DFT results

PBEsol predicts that antifluorite Li₂O ((001) in-plane biaxial strain of -2%) has a hole mass (harmonic mean over directions) of 1.315 m_e, an energy relative to the unstrained cell of 4.658 meV/atom and a mean in-plane stress, positive in tension of -4.800 GPa.
PBEsol+D3(BJ) predicts that cubic K₃Sb (remark: doubtful) has a hole mass (harmonic mean over directions) of 0.380 m_e.
PBEsol predicts that LiBO₂ (I4̄2d, #122) ((001) in-plane biaxial strain of +1.5%) has a strain normal to the (001) plane of -1.668 %.
PBEsol predicts that Ta₂RuPt (I4/mmm, #139) has a phonon-limited resistivity at 300 K of 16.5 μΩ cm.
PBEsol gives HfWNb2N4 (P-6m2) a computed band gap of 0.00 eV.
r²SCAN predicts that CuAl (P2/m, #10) has a density of 5.704 g/cm³, a mean distance to the nearest neighbour of 2.544 Å, a lattice constant a of 4.336 Å, a lattice constant b of 2.745 Å, a lattice constant c of 6.646 Å and a β of the conventional cell of 91.69 °. As measured, CuAl (body-centered orthorhombic) has a density of 5.13 g/cm³.
PBE predicts that AlB2-type ZrB₂ has a density of states within about 0.2 eV of the Fermi level of 0.103 states/eV per atom.
r²SCAN predicts that CsCl-type RuSi (Pm-3m) has a density of states within about 0.4 eV of the Fermi level of 0.125 states/eV per atom, a Drude plasma energy (mean over directions) of 5.704 eV and a resistivity times mean free path, ρλ (mean over directions) of 18.14 10⁻¹⁶ Ω m².
PBE gives MgAl7 (P-6m2) a density of states within about 0.4 eV of the Fermi level of 0.387 states/eV per atom.
HSE06@PBE predicts that LiBC (P6₃/mmc, #194) ([11̄00] axis strained uniaxially by -0.5%) has a computed band gap of 1.61 eV.
PBEsol predicts that ZrSiC2 (P3m1) has a computed band gap of 0.91 eV.
PBE predicts that rock salt ZrN (at 8 GPa) has a density of states within about 0.2 eV of the Fermi level of 0.323 states/eV per atom and a mean Fermi velocity of 10.47 10⁵ m/s.
PBEsol predicts that BAlP2 (P3m1) (remark: without LO-TO splitting) has a highest zone-center phonon frequency of 695 cm-1.
r²SCAN gives LiCu₂Ge (Fm3̄m, #225) a formation energy of -0.18 eV/atom.
PBEsol predicts that AuZn (Pm3̄m, #221) (using the CuZn cell parameters) (remark: without LO-TO splitting) has a highest zone-center phonon frequency of 248 cm-1.
PBEsol gives α-BeSO₄ a shear modulus (Hill average) of 33.25 GPa, a Young's modulus (Hill average) of 74.36 GPa, an elastic constant C11 of 81.21 GPa, an elastic constant C12 of -21.40 GPa and an elastic constant C13 of 25.94 GPa.
GFN1-xTB (tight binding) gives AlAs ([001] axis strained uniaxially by -0.5%) a volume of 21.7 Å³/atom. In the lab, unstrained AlAs (F-43m) shows a volume of 22.67 Å³/atom (diffraction).
HSE06@PBE gives BN (F-43m) (+1% biaxial strain in the (111) plane) a computed band gap of 5.81 eV. In the lab, unstrained BN (zincblende, F-43m) shows a band gap of 6.36 eV (298 K).
PBE predicts that WNbC₂ (Imm2, #44) has a density of states within about 0.2 eV of the Fermi level of 0.580 states/eV per atom and a mean Fermi velocity of 3.304 10⁵ m/s.
LDA predicts that cubic Laves phase SrRh₂ has a volume of 18.1 Å³/atom.
PBEsol gives AlNbCO (P3m1, #156) a resistivity times mean free path, ρλ (mean over directions) of 31.11 10⁻¹⁶ Ω m², a resistivity times mean free path, ρλ (in the basal plane) of 33.64 10⁻¹⁶ Ω m², a resistivity times mean free path, ρλ (along c) of 27.04 10⁻¹⁶ Ω m², a Poisson's ratio (Hill average) of 0.324, a longitudinal speed of sound in a polycrystal of 6.926 km/s and a transverse speed of sound in a polycrystal of 3.533 km/s.
LDA predicts that Ba (Im3̄m, #229) (at 3 GPa) has a mean Fermi velocity of 4.969 10⁵ m/s, a Drude plasma energy (mean over directions) of 4.402 eV and a resistivity times mean free path, ρλ (mean over directions) of 14.83 10⁻¹⁶ Ω m².
PBEsol predicts that V₂C (P3̄m1, #164) has a phonon-limited resistivity at 300 K of 28.1 μΩ cm.
LAK predicts that Cr3Si-type V₃Pt (remark: doubtful: it includes the strain energy of another functional's geometry) has a formation energy of -0.49 eV/atom.